Mn$_2$RuGa [P4/mmm, no. 123], at 2 GPa by TM → density of electronic states g(E) within roughly 0.4 eV on either side of the Fermi level 0.626 states/eV per atom, maximum atom-resolved spin moment 3.169 μ_B
KLiHgAs [R3m, no. 160] by MACE-MPA-0 (machine-learned potential) → enthalpy of formation -0.4 eV/atom
Pb$_4$SnSeTe$_4$ [I4/mmm, no. 139] by SevenNet-l3i5 (machine-learned potential) → minimum optical phonon frequency ω$_{min}$ at the Γ point (imaginary modes negative) -84.80 cm-1
AgCuF$_6$ [P312, no. 149], +3.6% shear strain between [1-100] and [0001] by r2SCAN → strain energy 2.192 meV/atom, shear stress 1.635 GPa
RbPbI$_3$ [R-3c, no. 167] by LDA → harmonic mean of the directional hole effective masses 0.245 mₑ
B$_7$NP$_6$ [I-4m2, no. 119] by HSEsol → calculated minimum direct band gap 1.269 eV
Hg$_3$AsI$_3$ [Pm, no. 6] by HSE12 → calculated electronic band gap 1.3 eV
Zr$_2$FeSi$_2$ [C2/m, no. 12] by r2SCAN → enthalpy of formation -0.8 eV/atom
BaCr$_2$O$_5$ [Pmmn, no. 59] by HSEsol → calculated minimum direct band gap 2.708 eV, maximum atom-resolved spin moment 1.640 μ_B
Cs$_2$MnF$_2$Br$_4$ [I4/mmm, no. 139] by r2SCAN → cell volume per atom 32 Å³ per atom
HfZr$_2$S$_6$ [C2/m, no. 12] by MACE-MPA-0+D3(BJ) (machine-learned potential) → enthalpy of formation -1.7 eV/atom
SnCl2F [I4/mmm], at 4 GPa by r2SCAN (remark: doubtful) → harmonic mean of the directional hole effective masses 0.436 mₑ
Fe3Se4 [C2/m], -1% uniaxial strain along [100] by LAK → magnetic moment per atom 0.7 μB per atom; vs expt.: unstrained Fe3Se4 (C2/m): saturation moment per atom = 0.1671 μB (powder, experimental value quoted from Tewari 2020)
Cd$_3$ZnTe$_2$Se$_2$ [Pm, no. 6], P1 order with 58% unlike pairs by r2SCAN (remark: doubtful: it includes the strain energy of another functional's geometry) → energy relative to the ordered C2 structure 6.605 meV/atom
NaBH4 [Cmcm] by HSE06@PBE → calculated minimum direct band gap 7.900 eV
C$_{18}$H$_8$N$_4$O$_2$ [C2/m, no. 12], -2% uniaxial strain along [100] by rVV10 → strain energy 0.127 meV/atom, uniaxial stress σ (positive in tension) -0.216 GPa